Compound, Symmetry, Case, Theory, Result, measured
La2 Mo2 N9 W3, "P4/mmm, no. 123", -, r2SCAN, total magnetic moment per atom 0.00 μB/atom, -
Br1 I2 Pd1, "C2/m, no. 12", -, r2SCAN+rVV10, formation energy from the elements -0.25 eV/atom, -
C54 TiGe2, Fddd, -, PBE, average volume per atom 16.2 Å3/atom, volume 15.97 Å³/atom (diffraction)
Ba1 F5 Pt1, "P-1, no. 2", -, derived from G0W0@HSE06, G₀W₀ quasiparticle gap opening relative to HSE06 2.53 eV, -
trivanadium pentoxide, "Cmcm, no. 63", -, r2SCAN+U, average volume per atom 11.2 Å3/atom, V3O5 (C2/c): volume 10.17 Å³/atom (diffraction)
alpha-uranium trioxide, "P-3m1, no. 164", -, r2SCAN+rVV10, bulk modulus B 192 GPa, -
B2 Gd3 N4, "Immm, no. 71", -, r2SCAN, calculated E_gap 0.00 eV, -
C1 Ga1 Ta2, "R3m, no. 160", -, r2SCAN, calculated density 13.02 g/cm3; cohesive energy 7.17 eV/atom; DOS(EF) 0.341 per eV per atom, C1 Ga1 Ta2 (P63/mmc): density 13.05 g/cm³ (theoretical density from lattice parameters)
Ca1 Cl1 O1, "R-3m, no. 166", spin polarisation off, r2SCAN+rVV10, formation energy from the elements -2.04 eV/atom, -
NaTlMg2F6, P4/mmm, -, r2SCAN, calculated density 5.12 g/cm3; energy relative to competing phases 27 meV/atom; cohesive energy 4.45 eV/atom, -
Be2 Co1 Hf6, "Immm, no. 71", -, r2SCAN, calculated density 11.69 g/cm3; energy relative to competing phases 307 meV/atom; cohesive energy 5.46 eV/atom; DOS(EF) 0.91 per eV per atom, -
Ba1 S2 Sn1, "P2_1/c, no. 14", -, r2SCAN+rVV10, average volume per atom 29.2 Å3/atom, volume 28.57 Å³/atom (diffraction)